Calculated properties

When CaBi₂SnO₆ (space group R3̄) (-1.5% biaxial strain in the (0001) plane) is calculated with PBE+D3(BJ), the E(ε) − E(0) is 4.836 meV/atom and the average of the two in-plane principal stresses (tension taken as positive) is -3.475 GPa.
When Al₃GaSb₄ (space group P4̄3m) is calculated with GGA-PBEsol, the volume is 29.1 Å3/atom.
We ran LDA+SOC on Mg₃STe₂ (space group P3m1) and found that its reciprocal of the direction-averaged inverse hole effective mass is 0.360 m₀.
Experiment gives CuTe2Cl (P21/c) a volume of 27.39 Å³/atom (diffraction). We ran PBE+D3(BJ) on CuTe₂Cl (space group P2₁/c) and found that its volume is 26.0 Å3/atom.
When HfSnSi2O8 (space group I-4m2) (-1.5% biaxial strain in the (001) plane) is calculated with GGA-PBEsol (remark: doubtful), the E(ε) − E(0) is 6.190 meV/atom.
We ran rev-vdW-DF2 on Cd4SSe3 (space group P4/mmm) (remark: doubtful) and found that its volume is 22.3 Å3/atom.
When Nb₃WO₈ (space group C2/m) (-1.5% uniaxial strain along [010]) is calculated with SevenNet-0 (machine-learned potential) (remark: doubtful: it relaxed to a cell whose proportions differ from the given one's by over 8%), the E(ε) − E(0) is 1.032 meV/atom and the uniaxial stress σ (positive in tension) is -1.732 GPa.
When PbSc₂ZrO₆ (space group P4/mmm) is calculated with SevenNet-0+D3(BJ) (machine-learned potential), the volume is 12.7 Å3/atom.
We ran GGA-PBEsol on CaPd₅ (space group P6/mmm) (-0.8% biaxial strain in the (0001) plane) and found that its wavenumber of the lowest-lying optical phonon at the Brillouin zone centre (negative if imaginary) is 47.97 1/cm.
When Ag3Cd (space group Pnnm) (-0.5% biaxial strain in the (100) plane) is calculated with GGA-PBE, the computed bandgap is 0.00 eV.
We ran GGA-PBE on La₃Sn₄ (space group Cmcm) (-2.25% uniaxial strain along [010]) and found that its longest La–neighbour distance in the first coordination sphere is 3.534 angstrom and its avg. transverse strain εT is 0.665 %.
We ran GW (G₀W₀@PBE) on sodium hydride (NaH) (space group Fm3̄m) and found that its computed minimum direct band gap is 6.981 eV.
We ran GFN1-xTB (tight binding) on TaNbW₂S₈ (space group Pmm2) (+4.5% biaxial strain in the (010) plane, other dimensions held) and found that its average DOS within approximately ±0.4 eV of the Fermi level is 0.589 states/eV per atom, its E(ε) − E(0) is 40.22 meV/atom and its average of the two in-plane principal stresses (tension taken as positive) is 7.400 GPa.
When Pb₃ZrPtO₇ (space group I4mm) is calculated with GGA-PBEsol, the cell parameter a is 4.029 angstrom, the cell length c is 21.26 angstrom, the calculated density is 9.811 g/cm3 and the ⟨dNN⟩ is 2.135 angstrom.
When AuSbF₄ (space group Cmmm) is calculated with PET-MAD-S 1.6+D3(BJ) (machine-learned potential), the volume is 18.0 Å3/atom.
When InAlSe₃ (space group P6₃/mmc) (on the lattice of InAlS3) is calculated with GGA-PBEsol, the elastic modulus C11 is 143.7 GPa, the elastic modulus C12 is 153.2 GPa, the elastic modulus C13 is 89.39 GPa, the elastic modulus C33 is 240.9 GPa and the elastic modulus C44 is 39.57 GPa.